Calculated properties

## HfSiO4 (space group Cmmm, orthorhombic), at the lattice parameters of TiSiO4
LDA results
computed E_gap: 1.59 eV
measured: unstrained HfSiO4 (amorphous): band gap = 6.0 eV

## LaYSc2O6 (space group P-3m1)
r2SCAN results
electron effective mass m*: 0.93 m_0

## K2NiF4-type Rb2MgF4
PBEsol results
bulk elastic modulus: 46 GPa

## WMoSe3Te (space group P3m1, trigonal)
LDA results
remark: doubtful: the gap is so narrow that the bands may be inverted
electron effective mass m*: 0.48 m_0

## TiNb3Li4 (space group Im-3m, cubic), -3% biaxial strain parallel to (111), zero out-of-plane strain
MACE-MPA-0 (machine-learned potential) results
remark: without LO-TO splitting
highest-frequency Γ mode without LO–TO splitting: 502 cm-1

## ZrTaSi2 (space group Pmc21, orthorhombic)
PET-MAD-S 1.6 (machine-learned potential) results
average volume per atom: 16.2 Å³ per atom

## In3P2As (space group P3m1, trigonal)
GW (G0W0 from PBE) results
computed E_gap: 0.60 eV

## 3R-MoS2, at a pressure of 2 GPa
LDA results
average volume per atom: 16.3 Å³ per atom
measured: MoS2 (R3m) at ambient pressure: volume = 17.68 Å³/atom (diffraction)